With TASK, we obtain for orthorhombic CdAlAsSe [Pca2₁, No. 29] a computed electronic band gap of 2.7 eV.
Calculations on orthorhombic TlGdMo₂O₈ [Pbcn, No. 60] with r2SCAN+U yield a D_calc of 5.82 g/cm3 and an E_compound − E_competing phases of -25 meV per atom.
Calculations on orthorhombic Cd₃Ti₂O₇ (010) [Cmc2₁, No. 36] with r²SCAN yield a γ_surf of 0.8 J/m².
Calculations on Sc2SbO [Pmmn] with PBEsol (remark: relaxed again into space group P4/nmm) yield a logarithmic average phonon frequency ω_log of 18.7 meV, a London penetration depth λL in the clean limit of 68 nm, a superconducting coherence length in the clean limit of 3509 nm and a λ⟨ω²⟩ of 267 meV².
With r2SCAN+rVV10, we obtain for rhombohedral Sr₈PtN₄ (0001) [R-3m, No. 166] a γ_surf of 0.6 J/m².
With an independent-particle absorption spectrum (r2SCAN+rVV10, shifted to HSE06's gap), we obtain for hexagonal InAlO₃ [P6₃/mmc, No. 194] a computed absorption onset relative to the band gap of 0.35 eV, a Δn(589 nm) of 0.043 and an index of refraction at 589 nm of 1.87.
With r2SCAN+U, we obtain for fresnoite-type Rb₂V₃O₈ a modulus of rigidity (G) of 21 GPa and a Young's modulus of 55 GPa.
Calculations on ThB2O5 [C2/c] (temperature: 300, mass of: Th, mass: 40.0) with Boltzmann equation in r2SCAN, with Th's mass set to 40 yield a wave-like tunneling fraction of the lattice thermal conductivity at 300 K from the Boltzmann transport equation in r2SCAN with the mass of one element altered of 32.38 %, a four-phonon scattering fraction for heat-carrying modes at 300 K from the Boltzmann transport equation with r2SCAN and an altered atomic mass for one element of 33.1 %, a Λ50 at 300 K (phonon BTE, r2SCAN, mass of one element changed) of 9.9 nm, a BTE-calculated LTC along the a axis at 300 K using r2SCAN with one element assigned a different mass of 2.97 W/m·K, a r2SCAN lattice thermal conductivity κ_lat in the b direction at 300 K from the Boltzmann transport equation with one element's mass altered of 1.96 W/m·K and a κph ∥ c (300 K, phonon BTE, DFT-r2SCAN, modified mass for one element) of 2.26 W/m·K.
Calculations on tetragonal AgCd₂AlS₄ [I-42m, No. 121] with r²SCAN yield a mean atomic volume of 23 Å³/atom.
Calculations on defect chalcopyrite HgGa₂Te₄ with r²SCAN yield an E_f of -0.4 eV/atom.
With rev-vdW-DF2, we obtain for Al2TeSe2 [I41md] a D_calc of 3.99 g/cm3 and an E_compound − E_competing phases of -7 meV per atom.
Calculations on Zr4BN2 [Cmcm] with isotropic Eliashberg theory in r2SCAN yield a superconducting critical temperature Tc from the isotropic Eliashberg equations of 0.2 K.
Calculations on tetragonal Cu₃Ga₃SnSe₈ [P-4, No. 81] with r²SCAN yield a D_calc of 5.44 g/cm3, an E_compound − E_competing phases of 3 meV per atom and an E_coh per atom of 3.45 eV/atom.
With AMSET without the carriers' screening of phonons (r2SCAN's bands fitted to HSE06's, with spin-orbit coupling), we obtain for rhombohedral Ca₂AsBr [R-3m, No. 166] a Fröhlich scattering fraction for holes in the impurity-free crystal at 900 K of 95 %, an AMSET peak σS² along the most favorable axis divided by σS² along the least favorable axis at equal p-type doping and 900 K of 77.6, a doping-optimised p-type AMSET power factor along the most favourable axis at 900 K of 7.5 μW/(cm K²), an AMSET electrical conductivity at 900 K for a hole concentration of 10¹⁹ cm⁻³ of 1 S/cm and a hole mobility at p = 10¹⁹ cm⁻³ and 900 K (AMSET) of 1 cm² V⁻¹ s⁻¹.
With HSEsol, we obtain for tetragonal Zn₂GeS₄ [I-42m, No. 121] a computed electronic band gap of 3.6 eV.
Calculations on orthorhombic TiCuIn [Cmcm, No. 63] with r²SCAN (remark: the magnetic order is undecided) yield a total magnetic moment per atom of 0.0 μ_B/atom.
Calculations on orthorhombic Fe₃Pd₅ [Cmmm, No. 65] with r²SCAN yield a max. atomic moment of 3.43 μ_B, a saturation magnetic polarisation Js of 1.20 T, an abs(P(EF)) of 56 % and an energy change from FM to the most stable non-FM ordering of 25 meV per magnetic atom.
With r²SCAN, we obtain for trigonal Sc₃PtCu₂ (0001) [P-3m1, No. 164] a γ_surf of 1.4 J/m².
Calculations on arsenopyrite-type RhSb₂ with r²SCAN yield a D_calc of 8.64 g/cm3, an E_compound − E_competing phases of -35 meV per atom and an E_coh per atom of 3.99 eV/atom. Experiment gives RhSb2 (P21/c) a density of 9 g/cm³ (X-ray).
With r²SCAN, we obtain for monoclinic Zr₅Os [C2/m, No. 12] a D_calc of 8.42 g/cm3, an E_compound − E_competing phases of 36 meV per atom, an E_coh per atom of 6.25 eV/atom and a N(EF) of 1.18 per eV per atom.
Calculations on Sr4Mo3O10 [I4/mmm] with r2SCAN+rVV10 yield a total magnetic moment per atom of 0.0 μ_B/atom.
With r²SCAN, we obtain for trigonal Sc₃SeS₂ [P-3m1, No. 164] (spin-orbit: if heavy) an Allen-Dynes logarithmic average frequency ωln (r2SCAN, any SOC correction included) of 15.3 meV, a clean-limit λL (r2SCAN, SOC-corrected where applicable) of 54 nm, a clean-limit coherence length (r2SCAN, with any SOC correction) of 59 nm, a spread of the SC gap Δ(k) over the FS (r2SCAN, incl. any SOC correction) of 49 % and a product λ⟨ω²⟩ of EPC constant and mean square phonon frequency in r2SCAN, with any SOC correction of 279 meV².
With r²SCAN, we obtain for tetragonal Li₆Si₂O₇ [P-42₁m, No. 113] a computed electronic band gap of 5.6 eV.
Calculations on tetragonal Zr₃Al₂O (110) [P4/mbm, No. 127] with r²SCAN yield a vacuum work function of 3.2 eV.
With G₀W₀@HSE06 with spin-orbit coupling, we obtain for B1 ScSb a signed inversion gap at the G0W0 level (negative when bands are inverted) of -0.06 eV and an energy margin of the class assignment at the G0W0 level of 0.01 eV.
With r²SCAN, we obtain for Y₃Sc₂Ga₃O₁₂ garnet an E_f of -3.3 eV/atom.
Calculations on rhombohedral ScSbO₃ [R3m, No. 160] with r²SCAN yield a modulus of rigidity (G) of 36 GPa and a Young's modulus of 95 GPa.
With r²SCAN, we obtain for MnAl2Si [P63/mmc] a max. atomic moment of 0.81 μ_B, a saturation magnetic polarisation Js of 0.00 T, an abs(P(EF)) of 0.00 % and an energy change from FM to the most stable non-FM ordering of -12 meV per magnetic atom.
Calculations on tetragonal RbBa₂Bi₂O₇ [I4mm, No. 107] with r²SCAN yield a B0 of 93 GPa.
Calculations on tetragonal ordered CuIn₀.₅Al₀.₅Se₂ [I-4, No. 82] with r2SCAN+rVV10, without spin-orbit coupling, averaged at 300 K, over all directions yield an avg. mh* of 0.99 m_0.
With r²SCAN, we obtain for fct FePt a total magnetic moment per atom of 1.8 μ_B/atom. Experiment gives it a net moment of 1.7 μB/atom.
With HSE06, we obtain for tetragonal ordered Sc₃.₅In₁.₅N [I4/mmm, No. 139] (temperature: 300) a Γ_4ph/Γ_total of heat-carrying modes (300 K, BTE, HSE06) of 5.3 % and a cutoff MFP giving half of the total lattice thermal conductivity at 300 K by the BTE with the HSE06 hybrid functional of 62.4 nm.